- rhombohedral HgSe5Zn4 (space group R3m, #160): DFT-HSE06 complexity factor of the holes in HSE06 1.8, hole mass in HSE06, in the lightest direction 0.37 mₑ, least vertical distance from the holes' band to the next, near its edge, in HSE06 0.22 eV, assured complexity factor of the holes in HSE06 1.8, assured density-of-states mass of the holes in HSE06 0.81 mₑ
- tetragonal BiPr2Te (space group I4_1/amd, #141): r2SCAN+rVV10 formation energy -1.49 eV/atom
- rhombohedral Bi4LiPt2 (space group R-3m, #166): r2SCAN+D4 bulk modulus 59 GPa
- La2Pt4AlSi3 (space group P-4m2), (103) surface: DFT-r2SCAN surface energy 1.33 J/m2
- rhombohedral HfN5Zr4 (space group R-3m, #166), (01-12) facet: RPBE adsorption energy of C by RPBE 3.23 eV
- hexagonal InLu3N2 (space group P6_3/mmc, #194), Vac_N^0 center, N-rich: DFT-r2SCAN formation energy 4.95 eV
- monoclinic CaFeNaO6Re (space group P2_1, #4): DFT-r2SCAN bulk modulus 152 GPa
- orthorhombic Ni2P3V4 (space group Amm2, #38): DFT-r2SCAN formation energy -0.83 eV/atom
- CaCdO2 (space group Pnma): DFT-HSE06 calculated least direct gap 2.87 eV, calculated band gap with spin-orbit coupling 2.87 eV; vs expt.: Cd0.5Ca0.5O (alloy, Fm-3m): optical gap = 2.83 eV
- tetragonal Pt4Sb4Zr3 (space group I-42m, #121): DFT-r2SCAN density 10.02 g/cm³, energy above competing phases -111 meV/atom, cohesive energy 5.55 eV/atom
- rhombohedral Ca2NiRh3 (space group R-3m, #166): DFT-r2SCAN formation energy -0.40 eV/atom
- tetragonal AlTh2 (space group I4/mcm, #140), (312) facet: DFT-r2SCAN work function 3.32 eV